DFT results

According to r2SCAN+rVV10, tetragonal Cd1 In2 Se4 Sn1 in #121 has a volume per atom of 27 Å^3/atom. According to r2SCAN+rVV10, monoclinic Cr2 Ge1 S4 in #10 has a volume per atom of 18 Å^3/atom. As measured, Na2Te (Fm-3m) has a volume of 32.42 Å³/atom (diffraction). At the HSE06 level, antifluorite sodium telluride shows a volume per atom of 32 Å^3/atom. At the r2SCAN level, orthorhombic Al2 Fe3 Ni3 Si12 in #44 shows a volume per atom of 13 Å^3/atom.